[r²SCAN] NiAs-type MgSe, (0001) biaxial strain, ε = -1.5%: lattice constant a = 3.783 Å, lattice constant c = 6.440 Å, density = 4.296 g/cm³, mean distance to the nearest neighbour = 2.714 Å, shortest distance from Mg to its first shell of neighbours = 2.714 Å, longest distance from Mg to its first shell of neighbours = 2.714 Å [experimental value: unstrained MgSe (cubic): density = 4.2 g/cm³]
[r²SCAN] SnGeSSe (R3m), at 0.5 GPa: lattice constant a = 3.979 Å, lattice constant c = 21.17 Å, density = 5.190 g/cm³, mean distance to the nearest neighbour = 2.678 Å, shortest distance from Ge to its first shell of neighbours = 2.657 Å, longest distance from Ge to its first shell of neighbours = 3.032 Å
[r²SCAN] ordered InAs₀.₈₇₅Sb₀.₁₂₅ (No. 115): lattice constant a = 8.728 Å, lattice constant c = 6.158 Å, density = 5.538 g/cm³, mean distance to the nearest neighbour = 2.656 Å
[r²SCAN] magnesium oxide (MgO₂) (No. 205): lattice constant a = 4.826 Å, density = 3.327 g/cm³, mean distance to the nearest neighbour = 1.689 Å, shortest distance from Mg to its first shell of neighbours = 2.073 Å, longest distance from Mg to its first shell of neighbours = 2.073 Å [experimental value: density = 3.3 g/cm³; MgO2 (Pa-3): a = 4.839 Å (nanostructure, powder XRD matched to a JCPDF card)]
[r²SCAN] chalcopyrite AgAlSe₂ (No. 122): lattice constant a = 5.997 Å, lattice constant c = 10.93 Å, density = 4.947 g/cm³, mean distance to the nearest neighbour = 2.462 Å, mean distance from Al to its 4 nearest neighbours = 2.395 Å [experimental value: a = 5.968 Å, density = 5.07 g/cm³ (chalcopyrite, X-ray)]
[r²SCAN] Rb₄HClBr₂ (No. 10): lattice constant a = 8.154 Å, lattice constant b = 4.709 Å, lattice constant c = 8.182 Å, density = 3.014 g/cm³, mean distance to the nearest neighbour = 3.269 Å, β of the conventional cell = 109.3 °
[r²SCAN] TaPt (Pmma): lattice constant a = 4.643 Å, lattice constant b = 2.787 Å, lattice constant c = 5.005 Å, density = 19.29 g/cm³, mean distance to the nearest neighbour = 2.787 Å
[r²SCAN] LaNi2P2 (I4/mmm), +1% biaxial strain in the (001) plane: lattice constant a = 4.031 Å, lattice constant c = 9.569 Å, density = 6.798 g/cm³, mean distance to the nearest neighbour = 2.466 Å, shortest distance from La to its first shell of neighbours = 3.125 Å, longest distance from La to its first shell of neighbours = 3.128 Å [experimental value: unstrained LaNi2P2 (I4/mmm): a = 4.007, c = 9.632 Å (diffraction)]
[HSE06] barium iridium zinc oxide (Ba₂IrZnO₆) (No. 225) (remark: not the ground state): lattice constant a = 8.087 Å, density = 7.890 g/cm³, mean distance to the nearest neighbour = 2.130 Å, shortest distance from Ir to its first shell of neighbours = 1.923 Å, longest distance from Ir to its first shell of neighbours = 1.923 Å
[r²SCAN] cesium rubidium potassium arsenide (CsRb₃K₂As₂) (No. 156), ε_[0001] = -2%, uniaxial: lattice constant a = 5.923 Å, lattice constant c = 10.83 Å, density = 3.115 g/cm³, mean distance to the nearest neighbour = 3.501 Å, shortest distance from As to its first shell of neighbours = 3.420 Å, longest distance from As to its first shell of neighbours = 3.887 Å
[r²SCAN] barium vanadium oxide (Ba₃V₂O₈) (No. 166), ε_[1-100] = -0.75%, uniaxial: lattice constant a = 5.761 Å, lattice constant c = 21.38 Å, density = 5.176 g/cm³, mean distance to the nearest neighbour = 1.929 Å, shortest distance from Ba to its first shell of neighbours = 2.619 Å, longest distance from Ba to its first shell of neighbours = 2.960 Å [experimental value: unstrained Ba3V2O8 (R-3m): a = 5.785, c = 21.317 Å (powder X-ray diffraction); unstrained Ba3V2O8 (hexagonal, R-3m): density = 5.14 g/cm³ (298 K)]
[HSE06] magnesium lithium tin telluride (MgLi₂SnTe₄) (No. 82), 3 GPa: lattice constant a = 6.245 Å, lattice constant c = 12.24 Å, density = 4.641 g/cm³, mean distance to the nearest neighbour = 2.655 Å, shortest distance from Li to its first shell of neighbours = 2.622 Å, longest distance from Li to its first shell of neighbours = 2.673 Å
[r²SCAN] tantalum nickel silicide (TaNi₂Si₂) (No. 69): lattice constant a = 5.058 Å, lattice constant b = 5.056 Å, lattice constant c = 9.895 Å, density = 9.306 g/cm³, mean distance to the nearest neighbour = 2.337 Å, mean distance from Ta to its 16 nearest neighbours = 2.914 Å
[r²SCAN] lithium titanium ruthenium antimonide (LiTiRuSb) (No. 216): lattice constant a = 6.242 Å, density = 7.582 g/cm³, mean distance to the nearest neighbour = 2.703 Å
[r²SCAN] Ce4Mn4SiGe3 (I4mm), at 5 GPa: lattice constant a = 5.877 Å, lattice constant c = 12.58 Å, density = 7.843 g/cm³, mean distance to the nearest neighbour = 2.521 Å, shortest distance from Si to its first shell of neighbours = 2.350 Å, longest distance from Si to its first shell of neighbours = 2.350 Å
[r²SCAN] CaMg3Se4 (Cm): lattice constant a = 15.77 Å, lattice constant b = 4.326 Å, lattice constant c = 7.567 Å, density = 3.137 g/cm³, mean distance to the nearest neighbour = 2.599 Å, β of the conventional cell = 118.4 °
[r²SCAN] Na2MgSnSe4 (I-4), at 0.5 GPa: lattice constant a = 6.850 Å, lattice constant c = 9.756 Å, density = 3.663 g/cm³, mean distance to the nearest neighbour = 2.627 Å, shortest distance from Sn to its first shell of neighbours = 2.531 Å, longest distance from Sn to its first shell of neighbours = 2.531 Å
[r²SCAN] TaNbPd4 (C2/m): lattice constant a = 4.821 Å, lattice constant b = 8.422 Å, lattice constant c = 2.851 Å, density = 12.45 g/cm³, mean distance to the nearest neighbour = 2.785 Å, mean distance from Ta to its 12 nearest neighbours = 2.801 Å
[HSE06] RbKPdC2 (P3m1): lattice constant a = 5.296 Å, lattice constant c = 5.278 Å, density = 3.304 g/cm³, mean distance to the nearest neighbour = 2.145 Å
[r²SCAN] barium vanadium palladium oxide (BaV₂PdO₈) (No. 147): lattice constant a = 5.148 Å, lattice constant c = 7.415 Å, density = 4.622 g/cm³, mean distance to the nearest neighbour = 1.826 Å, shortest distance from V to its first shell of neighbours = 1.655 Å, longest distance from V to its first shell of neighbours = 1.732 Å
[r²SCAN] Cd₃SeTe₂ (No. 115): lattice constant a = 4.548 Å, lattice constant c = 19.16 Å, density = 5.628 g/cm³, mean distance to the nearest neighbour = 2.758 Å
[HSE06] InAl3AsSb3 (Cm), +2% biaxial strain in the (001) plane: lattice constant a = 14.65 Å, lattice constant b = 4.426 Å, lattice constant c = 7.434 Å, density = 4.462 g/cm³, mean distance to the nearest neighbour = 2.621 Å, shortest distance from In to its first shell of neighbours = 2.778 Å
[r²SCAN] calcium silver aluminum sulfide (CaAg₂AlS₄) (No. 121): lattice constant a = 6.843 Å, lattice constant c = 7.123 Å, density = 4.092 g/cm³, mean distance to the nearest neighbour = 2.407 Å
[r²SCAN] anhydrite (CaSO₄): lattice constant a = 7.006 Å, lattice constant b = 6.204 Å, lattice constant c = 7.011 Å, density = 2.967 g/cm³, mean distance to the nearest neighbour = 1.624 Å [experimental value: a = 6.97, b = 6.23, c = 6.98 Å (diffraction, on the paper's own axes), density = 2.93 g/cm³ (anhydrite)]